Simulation summary

## Lu2C in P-3m1
rMS-RPBEl results
density of states within about 0.2 eV of the Fermi energy: 0.728 states/eV per atom
Fermi velocity averaged over the Fermi surface: 2.426 10⁵ m/s

## D0a MoNi<sub>3</sub>, -2.4% biaxial strain parallel to (010)
PBEsol results
density of states within about 0.2 eV of the Fermi energy: 0.963 states/eV per atom
E<sub>strained</sub> − E<sub>unstrained</sub>: 20.71 meV per atom
average in-plane normal stress (+ tensile, − compressive): -11.34 GPa

## monoclinic Nb<sub>2</sub>Se<sub>3</sub> in P2<sub>1</sub>/m, +1.2% biaxial strain parallel to (100)
PBEsol results
density of states within about 0.2 eV of the Fermi energy: 0.479 states/eV per atom
E<sub>strained</sub> − E<sub>unstrained</sub>: 2.612 meV per atom
average in-plane normal stress (+ tensile, − compressive): 1.883 GPa

## tetragonal MgHfPtZn in P4<sub>2</sub>/mmc, (001) biaxial strain, ε<sub>∥</sub> = +3.6%, ε<sub>⊥</sub> = 0
HSE06 results
density of states within about 0.2 eV of the Fermi energy: 0.313 states/eV per atom
E<sub>strained</sub> − E<sub>unstrained</sub>: 37.14 meV per atom
average in-plane normal stress (+ tensile, − compressive): 8.976 GPa

## tetragonal ordered LaPd<sub>2</sub>Ga<sub>0.5</sub>Al<sub>1.5</sub> in P-4m2, ε = -3.6% along [001], all other strain components zero
r2SCAN results
density of states within about 0.2 eV of the Fermi energy: 0.550 states/eV per atom
stress along the uniaxial loading direction (positive for tension): -5.466 GPa

## monoclinic TaTiSi<sub>3</sub>C<sub>5</sub> in Cm, ε = +2% along [001], all other strain components zero
r2SCAN results
density of states within about 0.2 eV of the Fermi energy: 0.157 states/eV per atom
E<sub>strained</sub> − E<sub>unstrained</sub>: 5.787 meV per atom
stress along the uniaxial loading direction (positive for tension): 8.025 GPa

## monoclinic ZrSSe in Cm, in the MoSSe lattice
rev-vdW-DF2 results
density of states within about 0.2 eV of the Fermi energy: 0.436 states/eV per atom

## tetragonal LuNb<sub>2</sub>Al<sub>4</sub> in I4/mmm, +3% biaxial strain parallel to (001)
N12-SX results
density of states within about 0.2 eV of the Fermi energy: 0.374 states/eV per atom

## L12 Fe<sub>3</sub>Ga in Pm-3m, under uniaxial strain of -0.75% in the [111] direction
LDA (VWN) results
density of states within about 0.2 eV of the Fermi energy: 0.652 states/eV per atom
Fermi velocity averaged over the Fermi surface: 2.559 10⁵ m/s
spin polarization near the Fermi level: 4.15 %
maximum local spin moment: 2.256 μB
measured: unstrained Fe3Ga (Fm-3m): ordered moment = 1.7 μB (for Fe)

## gamma′-Ni<sub>3</sub>Al
PBEsol results
density of states within about 0.2 eV of the Fermi energy: 0.917 states/eV per atom
Fermi velocity averaged over the Fermi surface: 2.367 10⁵ m/s
spin polarization near the Fermi level: -37.31 %
Hill-averaged shear modulus G<sub>H</sub>: 93.73 GPa
Young's modulus E in the Hill approximation: 243.5 GPa
C<sub>11</sub>: 267.5 GPa
measured: shear modulus = 77.3 GPa (L1_2), Young's modulus = 203.1 GPa (polycrystal, 298 K), C11 = 223 GPa (L1_2, single crystal, 298 K)

## cubic CaAg in Pm-3m
WC+SOC results
density of states within about 0.2 eV of the Fermi energy: 0.768 states/eV per atom
Fermi velocity averaged over the Fermi surface: 5.975 10⁵ m/s

## NpSbTe in P4/nmm
LDA (VWN) results
density of states within about 0.2 eV of the Fermi energy: 2.964 states/eV per atom
spin polarization near the Fermi level: 92.53 %
maximum local spin moment: 3.605 μB

## tetragonal Au<sub>8</sub>Ag in I4/mmm
SCAN results
density of states within about 0.2 eV of the Fermi energy: 0.265 states/eV per atom

## NbRuCoAl in Pmmm
HSEsol results
density of states within about 0.2 eV of the Fermi energy: 0.312 states/eV per atom
spin polarization near the Fermi level: 77.45 %
maximum local spin moment: 1.567 μB

## cubic Y<sub>3</sub>Tl in Pm-3m, +0.75% biaxial strain parallel to (111)
OFR2 results
density of states within about 0.2 eV of the Fermi energy: 1.515 states/eV per atom
Fermi velocity averaged over the Fermi surface: 2.216 10⁵ m/s
E<sub>strained</sub> − E<sub>unstrained</sub>: 0.918 meV per atom
average in-plane normal stress (+ tensile, − compressive): 0.729 GPa

## trigonal W<sub>3</sub>TiC<sub>2</sub>Ge<sub>2</sub> in P3m1, in the Nb<sub>3</sub>TiC<sub>2</sub>Ge<sub>2</sub> lattice
PBEsol results
density of states within about 0.2 eV of the Fermi energy: 0.420 states/eV per atom
Hill-averaged shear modulus G<sub>H</sub>: 75.72 GPa
Young's modulus E in the Hill approximation: 197.4 GPa
C<sub>11</sub>: 264.8 GPa
C<sub>12</sub>: 113.8 GPa
C<sub>13</sub>: 125.8 GPa

## RuTi3Al4 in P4/mmm
PBEsol results
density of states within about 0.2 eV of the Fermi energy: 0.906 states/eV per atom
Hill-averaged shear modulus G<sub>H</sub>: 56.33 GPa
Young's modulus E in the Hill approximation: 148.9 GPa
C<sub>11</sub>: 190.3 GPa
C<sub>12</sub>: 102.3 GPa
C<sub>13</sub>: 128.1 GPa

## orthorhombic CrRu<sub>3</sub> in Imm2
r2SCAN results
density of states within about 0.2 eV of the Fermi energy: 0.972 states/eV per atom
Fermi velocity averaged over the Fermi surface: 4.164 10⁵ m/s

## Ga2As2Se3Te3 in P2/m, -1% uniaxial strain along [010]
MS0 results
density of states within about 0.2 eV of the Fermi energy: 0.349 states/eV per atom

## tetragonal Hf<sub>2</sub>NbGe<sub>2</sub> in P4/mbm
HSE06 results
density of states within about 0.2 eV of the Fermi energy: 0.325 states/eV per atom

## triclinic MnAu<sub>2</sub>Ag<sub>6</sub> in P-1
HSE06 results
density of states within about 0.2 eV of the Fermi energy: 0.262 states/eV per atom
spin polarization near the Fermi level: -5.82 %
maximum local spin moment: 4.630 μB

## W3Mo3Pt2 in P-4m2, -2.4% biaxial strain in the (001) plane
optPBE-vdW results
density of states within about 0.2 eV of the Fermi energy: 0.832 states/eV per atom
E<sub>strained</sub> − E<sub>unstrained</sub>: 16.79 meV per atom
average in-plane normal stress (+ tensile, − compressive): -7.174 GPa

## rhombohedral Pt<sub>2</sub>Cu<sub>2</sub>Al in R-3m
AM05 results
density of states within about 0.2 eV of the Fermi energy: 0.583 states/eV per atom

## tetragonal Ru<sub>3</sub>Pt<sub>2</sub>NiAl<sub>2</sub> in P4/mmm
WC results
density of states within about 0.2 eV of the Fermi energy: 0.926 states/eV per atom